Computed values

1. hexagonal Zr6RuIn2 (space group P-62m, No. 189): HSE06 hybrid DFT bulk modulus 104 GPa
2. HfS2 (space group P-3m1), on the lattice of PtS2: optB88-vdW bulk modulus 106 GPa
3. orthorhombic AlO (space group Imm2, No. 44), constrained to the GaO lattice: HSE06 hybrid DFT bulk modulus 90 GPa
4. tetragonal LiAgIn2Se4 (space group I-4, No. 82): DFT (PBEsol) bulk modulus 41 GPa
5. cubic WIrCu4 (space group F-43m, No. 216): PET-OMAD-S (machine-learned potential) bulk modulus 238 GPa
6. rhombohedral TiNb3C3 (space group R3m, No. 160): PET-MAD-S 1.6 (machine-learned potential) bulk modulus 205 GPa
7. hexagonal Ni2B (space group P63/mmc, No. 194): DFT (PBEsol) bulk modulus 228 GPa; vs measured: Ni2B (I4/mcm): bulk modulus 236.8 GPa (powder, high-pressure X-ray diffraction)
8. MgYRh2Sn2 (space group P-3m1), on the lattice of MgYRh2Ge2: r2SCAN meta-GGA bulk modulus 173 GPa
9. orthorhombic Ti3ZrC3 (space group Cmcm, No. 63): MACE-MPA-0 (machine-learned potential) bulk modulus 200 GPa
10. orthorhombic Zn7Cu (space group Fmmm, No. 69): r2SCAN meta-GGA bulk modulus 93 GPa
11. monoclinic TaNb4MoC3 (space group Cm, No. 8): SevenNet-0 (machine-learned potential) bulk modulus 227 GPa
12. TiMoPd4 (space group C2/m): r2SCAN meta-GGA bulk modulus 211 GPa
13. triclinic Li2ScGaSe2Te2 (space group P1, No. 1): PET-OMAD-S (machine-learned potential) bulk modulus 31 GPa
14. La3CuTiS7 (space group P63): HSE06 hybrid DFT bulk modulus 64 GPa
15. rhombohedral LiNdSe2 (space group R-3m, No. 166): SevenNet-0 (machine-learned potential) bulk modulus 39 GPa
16. tetragonal FeRhCu2 (space group P4/mmm, No. 123): r2SCAN meta-GGA bulk modulus 186 GPa
17. rhombohedral Sc4CoPd2Zn (space group R-3m, No. 166): DFT (PBEsol) bulk modulus 113 GPa
18. PtCd7 (space group Fm-3m): SevenNet-l3i5 (machine-learned potential) bulk modulus 76 GPa
19. tetragonal Cd2HgZn2Te5 (space group I-4m2, No. 119), constrained to the Mg2HgZn2Te5 lattice: PET-MAD-S 1.6+D3(BJ) (machine-learned potential) bulk modulus 48 GPa
20. orthorhombic Ba4SrCdN2Bi2 (space group Cmmm, No. 65): r2SCAN meta-GGA bulk modulus 43 GPa
21. rhombohedral Ca2VRh3 (space group R-3m, No. 166): SevenNet-0 (machine-learned potential) bulk modulus 113 GPa
22. hexagonal Y3Pt2AuIn3 (space group P-62m, No. 189): r2SCAN meta-GGA bulk modulus 103 GPa
23. Zr3NbGa2C2 (space group P-6m2): MACE-MPA-0 (machine-learned potential) bulk modulus 126 GPa
24. cubic WCo4Cu (space group F-43m, No. 216): SevenNet-l3i5 (machine-learned potential) bulk modulus 298 GPa